First-principles data

Crystal & Space group & Case & Theory & Volume [Å^3/atom] & experimental value \\
\hline
Sr2Mg2ZnAu3In4 & Cm & - & DFT (r2SCAN) & 24 & - \\
Dy5Mn9As7 & P-6 & - & DFT-PBE & 17 & - \\
Ba3SrNi2P2O12 & P-4m2 & - & CHGNet 0.3.0 (machine-learned potential) & 12 & - \\
intermetallic V5W2Cr & I4/mmm, #139 & under 3 GPa & DFT-PBEsol & 13 & - \\
ordered Ga0.5Al0.5P0.25As0.75 & P3m1, #156 & uniaxial [0001] strain of +1% & DFT (r2SCAN) & 22 & - \\
LiAlSnSe4 (lithium aluminum tin selenide) & I-4, #82 & - & hybrid DFT (HSE06) & 27 & - \\
intermetallic Ni2AuSn4 & R-3m, #166 & - & DFT (r2SCAN) & 20 & - \\
C8H6O4S2W & P-1 & at 2 GPa & rVV10 & 12 & C8H6O4S2W (P-1) at ambient pressure: volume = 13.60 Å³/atom (100 K, diffraction) \\
CrIr3 & Pm-3m & +0.75% uniaxial strain along [111] & DFT (LDA) & 13 & - \\
CGe13Si2 & P3m1 & +1% biaxial strain in the (0001) plane & DFT-PBEsol & 22 & - \\
TaNbZn4Tl2 & P4/mmm & +1% biaxial strain in the (110) plane & DFT (r2SCAN) & 17 & - \\
intermetallic Y4Ag3Zn & P4/mmm, #123 & - & PET-MAD-S 1.6 (machine-learned potential) & 24 & - \\